AgAl3Ti4 in I4/mmm by PET-OMAD-S (machine-learned potential) → volume 15.9 Å³ per atom
Ru5Si4Ta in P4/mmm by DFT-LDA → volume 12.8 Å³ per atom
BrF2Na in P63/mmc by DFT (PBEsol) → volume 18.3 Å³ per atom
Pb6SSeTe4 in C2/m by DFT-LDA → volume 29.8 Å³ per atom
HfNbP2 in R3m by MACE-MPA-0 (machine-learned potential) → volume 16.7 Å³ per atom
cubic zinc monoselenide by PET-OMat-S+D3(BJ) (machine-learned potential) → volume 22.7 Å³ per atom; vs expt.: volume = 22.76 Å³/atom (diffraction)
AsP in P-3m1, at 6 GPa by r2SCAN+D3(BJ) → volume 19.0 Å³ per atom
Mn3Pb in P63/mmc by r2SCAN meta-GGA → volume 18.2 Å³ per atom
F6GaInKNa in F-43m by DFT (PBEsol) → volume 14.4 Å³ per atom
Fe2NScW in P4/mmm by r2SCAN meta-GGA → volume 13.0 Å³ per atom
AlBa2Mg3 in R-3m by r2SCAN meta-GGA → volume 31.6 Å³ per atom; vs expt.: AlBa2Mg3 (P63/mmc): volume = 29.41 Å³/atom (293 K, diffraction)
HgPb2SeTe2 in P1 by r2SCAN meta-GGA → volume 32.9 Å³ per atom
CaSnZn2 in Fm-3m by r2SCAN+rVV10 → volume 20.7 Å³ per atom
GeIn2SnTe6 in P31m by HSE06+D3(BJ) → volume 30.8 Å³ per atom
GeSi2Sn in Fmm2, +1% uniaxial strain along [001] by HSE06 hybrid DFT → volume 25.5 Å³ per atom
Ta3Tl in P4/mmm, at 3 GPa by r2SCAN+rVV10+SOC → volume 18.3 Å³ per atom
SiSn9 in R3m, +3% biaxial strain in the (0001) plane by DFT (PBEsol) → volume 34.7 Å³ per atom
H6Rb2Sn in P-3m1 by r2SCAN meta-GGA → volume 16.0 Å³ per atom
BeCd2S3 in P-3m1 by LDA+U → volume 16.6 Å³ per atom
N4RuTiV2 in P-3m1 by r2SCAN-L → volume 9.2 Å³ per atom
Hg3MgTe4 in P-43m by AM05 → volume 34.8 Å³ per atom
L12 Pt3Ag in Pm-3m, -1.6% uniaxial strain along [001] by LAK → volume 16.6 Å³ per atom; vs expt.: unstrained Pt3Ag (Pm-3m): volume = 14.83 Å³/atom (diffraction)
AlInMo2O8 in P-3m1 by r2SCAN meta-GGA → volume 16.2 Å³ per atom
O6Sc2SrTi in P-3m1 by DFT (PBEsol) → volume 12.9 Å³ per atom